WC run on HfMo2Nb2N5 in I4mm (remark: doubtful) finished: density of states within about 0.2 eV of the Fermi level = 0.408 states/eV per atom
DFT (LDA) run on Ta2O5 in Pmmn finished: volume = 13.5 Å³/atom [measured: Ta2O5 (Pmmm): volume = 12.73 Å³/atom (diffraction)]
vdW-DF-cx run on fluorite magnesium fluoride in Fm-3m, -3% strain along [110], no Poisson relaxation finished: lowest optical phonon at the zone centre (negative if imaginary) = 292.6 cm⁻¹
WC run on VC (vanadium carbide) in P63/mmc, NiAs-type before relaxation (remark: doubtful: it includes the strain energy of another functional's geometry) finished: energy relative to the rocksalt structure = 254.5 meV/atom
DFT (PBEsol) run on Hf2GeSiO8 in I-4m2 finished: volume = 11.1 Å³/atom
DFT (PBEsol) run on GeBi2Te4, 2D slab finished: lattice constant a = 4.286 Å, mean distance to the nearest neighbour = 3.002 Å, height between the outermost atoms = 10.93 Å
TPSS run on Bi2MnS4 in R-3m finished: hole mass (harmonic mean over directions) = 0.485 m_e, largest spin moment on one atom = 4.355 μB
PET-MAD-S 1.6+D3(BJ) (machine-learned potential) run on Mg3ZnS3Se in Pm finished: volume = 22.4 Å³/atom
PET-OMat-S (machine-learned potential) run on Sn2PdAgPt4 in R3m finished: lowest optical phonon at the zone centre (negative if imaginary) = 27.38 cm⁻¹
GLLB-SC run on WMoS3Se in P3m1, at 1 GPa finished: computed smallest direct gap = 1.945 eV
DFT (PBEsol) run on AgCo in Pm-3m finished: density = 10.13 g/cm³, mean distance to the nearest neighbour = 2.609 Å, lattice constant a = 3.013 Å, mean distance from the Ag site to its 8 nearest neighbours = 2.609 Å
revTPSS run on PbSnSeTe in P4/mmm, -3% biaxial strain in the (001) plane finished: energy relative to the unstrained cell = 25.35 meV/atom, mean in-plane stress, positive in tension = -4.812 GPa
DFT (LDA) run on AlB2N3 in Cm, ε_biax = -2.4% in the (001) plane finished: hole mass (harmonic mean over directions) = 1.052 m_e, energy relative to the unstrained cell = 18.56 meV/atom, mean in-plane stress, positive in tension = -13.23 GPa
hybrid DFT (HSE06) run on hexagonal diamond Si in P63/mmc, +3% biaxial strain in the (0001) plane finished: computed smallest direct gap = 1.167 eV [measured: unstrained Si (Fd-3m): smallest direct gap = 3.3 eV (approximate direct optical transition threshold)]
DFT (PBEsol) run on Fe2AlO4 spinel in Fd-3m, +1.5% biaxial strain in the (111) plane, other dimensions held finished: mean distance to the nearest neighbour = 1.886 Å, shortest distance from O to its first shell of neighbours = 1.805 Å, longest distance from O to its first shell of neighbours = 1.809 Å
DFT (r2SCAN) run on AgAlSSe in R3m (remark: without LO-TO splitting) finished: highest zone-center phonon = 548 cm-1
PET-OMAD-S (machine-learned potential) run on NbZrSi2 in Pmmm, 5 GPa finished: lowest optical phonon at the zone centre (negative if imaginary) = -51.87 cm⁻¹
DFT (PBE) run on ordered Cd0.5Zn0.5O in P3m1, ε_biax = +1% in the (0001) plane finished: lattice constant a = 3.477 Å, lattice constant c = 5.649 Å, density = 5.889 g/cm³, mean distance to the nearest neighbour = 2.055 Å, shortest distance from O to its first shell of neighbours = 1.973 Å, longest distance from O to its first shell of neighbours = 2.240 Å
DFT (PBEsol) run on ordered Hf0.5Ti0.5N in P4/nmm finished: computed band gap = 0.00 eV
DFT (r2SCAN) run on VSe2, sheet, +2.4% biaxial strain in its plane (remark: not the ground state) finished: work function = 5.58 eV
DFT (PBE) run on spinel zinc indate (remark: doubtful) finished: Poisson's ratio (Hill average) = 0.312, longitudinal speed of sound in a polycrystal = 5.740 km/s
DFT (PBEsol) run on Ag3Ca3As2P in P-62c finished: formation energy = -0.80 eV/atom
DFT (PBEsol) run on Mg4CuGaO6 in P2/m finished: computed smallest direct gap = 0.846 eV
r²SCAN+D3(BJ) run on orthorhombic silver(II) fluoride finished: lattice constant a = 5.198 Å, lattice constant b = 5.637 Å, density = 5.935 g/cm³, mean distance to the nearest neighbour = 2.089 Å, shortest distance from F to its first shell of neighbours = 2.089 Å, longest distance from F to its first shell of neighbours = 2.093 Å [measured: a = 5.073, b = 5.529, c = 5.813 Å (diffraction, on the paper's own axes), density = 5.942 g/cm³ (293 K)]
DFT (PBEsol) run on ordered Hf1.5Zr1.5O in C2, ε_biax = +2% in the (001) plane finished: volume = 17.5 Å³/atom
DFT (PBEsol) run on TiSnSr2O6 in Fm-3m finished: formation energy = -2.80 eV/atom
DFT (PBEsol) run on pyrite-type CdS2 in Pa-3 finished: computed smallest direct gap = 1.370 eV
DFT (PBE) run on thortveitite (Sc2Si2O7) in C2/m finished: computed smallest direct gap = 4.579 eV
PET-OMAD-S (machine-learned potential) run on Ti3PtAl4 in Pm finished: formation energy = -0.50 eV/atom
vdW-DF-cx run on Hf2SrBaO6 in Amm2 finished: volume = 14.2 Å³/atom
DFT (LDA) run on Li2Na2TeSe in R3m finished: bulk modulus = 29 GPa
PET-OMAD-S (machine-learned potential) run on Al2LuLaO6 in R32, ε_biax = +3% in the (0001) plane finished: volume = 11.1 Å³/atom